Calculated properties

Task: estimate the HSE06@PBE result for trigonal Ga₅AlP₆ (P3m1) (uniaxial strain ∥ [11̄00]: +1%, transverse dimensions constant).
Answer: computed E_gap 2.03 eV

Task: estimate the DFT (LDA) result for trigonal Pb₂Si₆C₇Ge (P3m1).
Answer: average volume per atom 13.2 Å³/atom

Task: estimate the DFT-PBE result for CaCdZn (Ima2) (+3% biaxial strain in the (001) plane).
Answer: longest Cd bond length in the first coordination shell 3.535 angstrom and out-of-plane strain ε⊥ for the (001) orientation -2.662 %

Q: What does DFT-HSE06 give for trigonal GeSi₅C₆ (P31m)?
A: The computed minimum direct band gap is 3.268 eV.

Task: estimate the PBE+U result for hexagonal La₄MnO₇ (P6₃mc).
Answer: average volume per atom 16.2 Å³/atom

Q: What does DFT-PBE give for rhombohedral AgAu₂Sn (R3m)?
A: The electronic density of states near the Fermi level (within about 0.2 eV) is 0.243 states/eV per atom.

Task: estimate the BLYP result for WC-type TaC (P-6m2).
Answer: average volume per atom 12.0 Å³/atom
Experiment gives TaC (Fm-3m) a volume of 11.04 Å³/atom (diffraction).

Q: What does DFT-PBE give for monoclinic Hf₄PdCd (C2/m)?
A: The electronic density of states near the Fermi level (within about 0.2 eV) is 0.515 states/eV per atom.

Task: estimate the DFT-r2SCAN result for h-tungstia (P6/mmm).
Answer: ΔEf -2.27 eV atom⁻¹
In the lab, WO3 (P21/c) shows a formation enthalpy of -201.45 kcal/mol (298 K, yellow form).

Task: estimate the DFT-PBE result for trigonal Cd₃S₂Se (P3m1).
Answer: ΔEf -0.64 eV atom⁻¹

Q: What does DFT-PBEsol give for a sheet of Zr2SSe3 (remark: doubtful: it includes the strain energy of another functional's geometry)?
A: The ΔEf is -1.44 eV atom⁻¹.

Q: What does DFT-PBEsol give for alpha-anhydrous magnesium sulfate ((001) biaxial strain, ε = -1%)?
A: The strain energy is 1.671 meV/atom and the average in-plane stress (σxx + σyy)/2 (tensile > 0) is -2.037 GPa.

Task: estimate the DFT-PBEsol result for Ga2AlAs2Sb (Cm) (remark: doubtful: the gap is so narrow that the bands may be crossed or inverted).
Answer: computed minimum direct band gap 0.031 eV

Task: estimate the optB88-vdW result for 1T-titanium(IV) selenide (P = 6 GPa).
Answer: average volume per atom 20.0 Å³/atom
Experiment gives TiSe2 (P-3m1) at ambient pressure a volume of 21.80 Å³/atom (diffraction).

Task: estimate the DFT-PBE result for cubic ordered W₀.₅Mo₀.₅O₃ (Fm3̄m) (uniaxial [111] strain of -0.5%).
Answer: average volume per atom 13.9 Å³/atom

Task: estimate the DFT-PBEsol result for hexagonal TaW₂CN₂ (P6̄m2).
Answer: average volume per atom 10.3 Å³/atom

Q: What does DFT-PBEsol give for cubic platinum (Pt) (Fm3̄m)?
A: The second-order elastic constant C44 is 74.65 GPa, the Voigt-Reuss-Hill Poisson ratio ν_VRH is 0.397, the longitudinal wave speed cL in a polycrystal is 4.141 km/s, the polycrystalline transverse sound velocity is 1.715 km/s and the Debye temperature derived from elastic moduli is 234.0 K.
Measurements on it find a C44 of 76.5 GPa (fcc), a Poisson's ratio of 0.396, a longitudinal speed of sound of 3.96 km/s (polycrystal, 293 K), a transverse speed of sound of 1.713 km/s (298 K, quasi-isotropic) and a Debye temperature of 229 K.

Q: What does DFT-PBE give for hexagonal HfMoN₂ (P6̄m2) (remark: doubtful: it includes the strain energy of another functional's geometry)?
A: The ΔEf is -0.87 eV atom⁻¹.

Q: What does DFT-PBEsol give for ThCr2Si2-type SrPd2Sb2 (I4/mmm)?
A: The electronic density of states near the Fermi level (within about 0.2 eV) is 0.371 states/eV per atom.

Task: estimate the PET-OMAD-S (machine-learned potential) result for GaAlAsBi (Pmm2) (+1% uniaxial strain along [001]).
Answer: strain energy 0.346 meV/atom and uniaxial stress (tension positive) 0.412 GPa

Task: estimate the DFT-r2SCAN result for cubic LiGa (Fd3̄m) (lattice parameters set to LiAl values).
Answer: min. optical phonon freq. at Γ (imag. as negative) 160.1 cm⁻¹

Q: What does LDA (VWN) give for Sc2O2S (I4/mmm) (on the lattice of Sc2O2Se)?
A: The computed minimum direct band gap is 2.086 eV.

Q: What does DFT-PBEsol give for orthorhombic zirconium(IV) silicate (ZrSiO₄) (Cmmm) (P = 3 GPa)?
A: The computed minimum direct band gap is 1.399 eV.

Task: estimate the PET-OMat-S (machine-learned potential) result for WCrN (P4/nmm).
Answer: ΔEf -0.18 eV atom⁻¹